Calculated properties

SevenNet-l3i5+D3(BJ) (machine-learned potential) gives Hf2ZrGeO8 in C222 a mean atomic volume of 13.3 Å^3/atom.
HSE06 predicts that orthorhombic BaSrHgP2 in No. 36 has a mean atomic volume of 28.4 Å^3/atom.
HSE06 gives orthorhombic InGa3P2Bi2 in No. 38 a mean atomic volume of 27.1 Å^3/atom.
PBEsol gives chalcopyrite zinc silicon nitride (at 3 gigapascals) a mean atomic volume of 10.1 Å^3/atom.
r²SCAN+rVV10 gives delta′-niobium mononitride in No. 194 (remark: doubtful: the pseudopotential, basis or grid may have caused an error) a mean atomic volume of 10.9 Å^3/atom. Experiment gives it a volume of 10.55 Å³/atom (diffraction).
PET-OMat-S (machine-learned potential) predicts that orthorhombic Na2GeCl4 in No. 65 has a mean atomic volume of 26.5 Å^3/atom.
HSE06 predicts that trigonal AlZr in No. 164 has a mean atomic volume of 20.5 Å^3/atom.
rVV10 predicts that monoclinic GeSn2Se6 in No. 12 has a mean atomic volume of 25.8 Å^3/atom.
r2SCAN predicts that monoclinic MgY2F8 in No. 12 (under uniaxial strain of -1.5% in the [010] direction) has a mean atomic volume of 12.8 Å^3/atom.
r2SCAN predicts that orthorhombic ordered CdSe0.6Te0.4 in No. 44 (remark: doubtful: two programs disagree under PBEsol) has a mean atomic volume of 31.3 Å^3/atom.
r2SCAN predicts that orthorhombic lanthanum lutetium oxide (under uniaxial strain of -1% in the [100] direction) has a mean atomic volume of 14.6 Å^3/atom.
HSEsol gives tetragonal Cd2CuZnO4 in No. 111 a mean atomic volume of 12.8 Å^3/atom.
OFR2 predicts that trigonal IrCu3Ag2 in No. 164 has a mean atomic volume of 13.7 Å^3/atom.
HSE06 predicts that tetragonal barium thioaluminate in No. 97 has a mean atomic volume of 25.8 Å^3/atom.
PBEsol predicts that Ir2InGa in P4/mmm has a mean atomic volume of 15.1 Å^3/atom.
mBEEF gives RbMgBi in P4/nmm (-0.75% biaxial strain in the (110) plane) a mean atomic volume of 36.0 Å^3/atom.
r²SCAN+D3(BJ) predicts that rhombohedral Sc2InGaN4 in No. 160 has a mean atomic volume of 11.1 Å^3/atom.
r2SCAN gives inverse perovskite La3InO (at 1 gigapascals) a mean atomic volume of 26.0 Å^3/atom.
r²SCAN+SOC predicts that RuO2 in P42/mnm has a mean atomic volume of 10.4 Å^3/atom. Experimentally, it has a volume of 10.45 Å³/atom (diffraction).
AM05 predicts that MgSc2Pd3 in P4/mmm has a mean atomic volume of 16.9 Å^3/atom.
PBEsol predicts that orthorhombic AsNO in No. 24 has a mean atomic volume of 15.1 Å^3/atom.
r²SCAN+rVV10 gives Ta2VRu3Co3Pt3 in P-1 a mean atomic volume of 13.5 Å^3/atom.
r2SCAN predicts that rhombohedral Sr2TlInBr6 in No. 146 has a mean atomic volume of 39.1 Å^3/atom.
PBEsol predicts that orthorhombic ZnLi2SiS4 in No. 31 has a mean atomic volume of 19.0 Å^3/atom.
PBEsol predicts that Fe3RuPt4 in I4/mmm (remark: not the ground state) has a mean atomic volume of 13.7 Å^3/atom.
r2SCAN gives monoclinic Cd3TeS2 in No. 5 a mean atomic volume of 25.0 Å^3/atom.
LDA gives wurtzite CdTe in P63mc (+3% biaxial strain in the (11-20) plane) a mean atomic volume of 34.2 Å^3/atom. As measured, unstrained CdTe (F-43m) has a volume of 34.01 Å³/atom (diffraction).
LDA gives LaCuO3 in R-3c (-1.5% biaxial strain in the (10-10) plane) a mean atomic volume of 11.0 Å^3/atom. When unstrained LaCuO3 (R-3c) is measured, the volume is 11.54 Å³/atom (diffraction).
r2SCAN gives orthorhombic BaCaZnTe3 in No. 63 a mean atomic volume of 33.7 Å^3/atom.
LDA predicts that monoclinic ordered InP0.5As0.5 in No. 11 has a mean atomic volume of 26.1 Å^3/atom.
r2SCAN gives Mo2W5 in R-3m a mean atomic volume of 15.8 Å^3/atom.
PBEsol predicts that tetragonal TiNbSi2As2 in No. 99 has a mean atomic volume of 15.6 Å^3/atom.